[DFT-PBE] ThCr2Si2-type PrCo2Si2, -1.6% biaxial strain in the (001) plane (remark: doubtful: the cells may be in different spin or electronic states, so their differences needn't come from the stated change): unit cell dimension c = 9.950 angstrom, crystallographic density Dx = 6.963 g/cm3, strain component in the direction normal to (001) = -0.848 %
[rev-vdW-DF2] Sn4SSe2Te [Pm]: crystallographic density Dx = 5.878 g/cm3, average nearest-neighbor distance = 2.775 angstrom, cell length a = 4.573 angstrom, cell parameter along the b axis = 4.215 angstrom, unit cell dimension c = 11.61 angstrom, angle between the a and c axes of the conventional cell = 90.13 deg
[DFT-PBE] Sn3Ge3As8 [R3], -3% uniaxial strain along [0001], other dimensions held: E(ε) − E(0) = 5.851 meV atom⁻¹, uniaxial stress σ (positive in tension) = -2.393 GPa
[DFT (LDA)] TiInO3 [R3c]: heat of formation = -2.54 eV per atom
[DFT-PBEsol] B-Ta2O5 [C2/c]: heat of formation = -2.91 eV per atom [measured: Ta2O5 (β): formation enthalpy -489 kcal/mol, or -3.029 eV/atom (powder, 298.15 K, combustion bomb calorimetry)]
[DFT-PBE] BaLa3Sb3S [P-6m2], at 6 GPa: relative change in volume ΔV/V0 = -11.37 %
[HSE06@PBE] CdZn3Se4 [P-43m]: calculated E_gap = 2.02 eV [measured: CdZn3Se4 (alloy, F-43m): band gap 2.46 eV (film, 15 K, photoluminescence)]
[rigid-ion Morse (force field)] MgZnO2 [R-3m], +3% uniaxial strain along [11-20]: average volume per atom = 9.4 Å^3/atom
[DFT-PBE] W4MoN5 [P-6m2]: average volume per atom = 10.3 Å^3/atom
[GFN1-xTB (tight binding)] GaN [P63/mmc], started as P63/mmc: average volume per atom = 12.8 Å^3/atom [measured: GaN (P63mc): volume 11.52 Å³/atom (diffraction)]
[PBE+U] WSi3O8 [Cmmm]: average volume per atom = 8.9 Å^3/atom
[DFT-PBE] CaAgCoAs2 [I-4m2]: net magnetic moment μ = 0.00 μB per atom
[Stillinger-Weber (force field)] Zn6SeS2Te3 [P31m], +1.6% biaxial strain in the (0001) plane, other dimensions held (remark: without LO-TO splitting): highest phonon wavenumber at q = 0 (without LO–TO splitting) = 397 cm⁻¹
[GFN1-xTB (tight binding)] GeSi2N4 [R3m], +2.4% uniaxial strain along [1-100] (remark: doubtful): directional harmonic mean hole mass ⟨1/mh*⟩⁻¹ = 2.963 m_e
[PBE+D3(BJ)] Ga2SeS [R3m], at 6 GPa: cell length a = 3.593 angstrom, unit cell dimension c = 22.00 angstrom, crystallographic density Dx = 5.072 g/cm3, average nearest-neighbor distance = 2.372 angstrom, average distance from the Ga site to its 4 nearest neighbors = 2.381 angstrom
[rev-vdW-DF2] Sn2SeTe [P21/m], on the lattice of Ge2SeTe: calculated E_gap = 0.00 eV
[DFT-PBEsol] CdZnCl4 [I-4], -1% biaxial strain in the (100) plane: calculated E_gap = 3.47 eV
[DFT (LDA)] FeCoMn2B4 [Pm]: density of states N(E) averaged over approximately EF ± 0.2 eV = 0.602 states/eV per atom, spin polarization near the Fermi level = -33.21 %, maximum local spin moment = 1.422 μ_B
[DFT-PBEsol] 3R-CuAlO2 (remark: without LO-TO splitting): highest phonon wavenumber at q = 0 (without LO–TO splitting) = 753 cm⁻¹ [measured: highest zone-centre phonon 773 cm⁻¹ (delafossite 3R, powder, 300 K, Raman spectroscopy)]
[PET-OMat-S (machine-learned potential)] hexagonal diamond Si: ΔE (vs. I-43m phase) = -77.79 meV atom⁻¹
[MACE-MPA-0 (machine-learned potential)] Zr2PtNiSi2 [P2_1/m]: lowest Γ-point phonon frequency excluding acoustic modes (imaginary reported as negative) = 89.85 cm⁻¹
[PET-OMat-S (machine-learned potential)] MoReSe4, 2D sheet, +1.5% biaxial strain in its plane: E(ε) − E(0) = 4.225 meV atom⁻¹, mean in-plane stress (σxx + σyy)/2 (negative in compression) = 1.452 N/m
[DFT-PBE] SiGe [Cm], +4.5% shear strain between [010] and [001]: E(ε) − E(0) = 6.937 meV atom⁻¹, τ = 2.228 GPa
[DFT-PBE] ZrW2TiSi4 [Pm], +1.5% biaxial strain in the (001) plane, other dimensions held: density of states N(E) averaged over approximately EF ± 0.2 eV = 0.681 states/eV per atom, E(ε) − E(0) = 8.789 meV atom⁻¹, mean in-plane normal stress in the tension-positive convention = 6.052 GPa
[DFT-PBE] HfTiO4 [Pmn2_1], at 20 GPa: average volume per atom = 10.7 Å^3/atom
[DFT-PBEsol] CuBiSe2 [R3m] (remark: doubtful: it includes the strain energy of another functional's geometry): heat of formation = -0.06 eV per atom [measured: CuBiSe2 (phase not stated): formation enthalpy -105.9 kJ/mol (298 K, EMF)]
[DFT-PBE] CsCl-type TlBr: crystallographic density Dx = 7.095 g/cm3, average nearest-neighbor distance = 3.509 angstrom, cell length a = 4.052 angstrom, average distance from the Br site to its 8 nearest neighbors = 3.509 angstrom [measured: density 7.462 g/cm³, a = 3.97 Å (cubic)]
[PET-OMat-S (machine-learned potential)] SC16 AlAs (remark: without LO-TO splitting): highest phonon wavenumber at q = 0 (without LO–TO splitting) = 339 cm⁻¹ [measured: AlAs (zinc blende, F-43m): highest zone-centre phonon 363 cm⁻¹ (Raman)]
[DFT-PBEsol] HfZrVN3 [I4mm]: basal-plane resistivity scaling figure of merit (ρ0λ) = 6.213 10⁻¹⁶ Ω m², product of resistivity and electron mean free path along the c direction = 34.43 10⁻¹⁶ Ω m²
[DFT-PBE] Pt2Ni3Cu5 [C2/m], +3% uniaxial strain along [100]: E(ε) − E(0) = 6.778 meV atom⁻¹, uniaxial stress σ (positive in tension) = 5.639 GPa
[LAK] ZrPb4Ge5 [I-4]: average volume per atom = 33.9 Å^3/atom
[revPBE] cubic GaSb, +2.4% biaxial strain in the (110) plane: average volume per atom = 31.8 Å^3/atom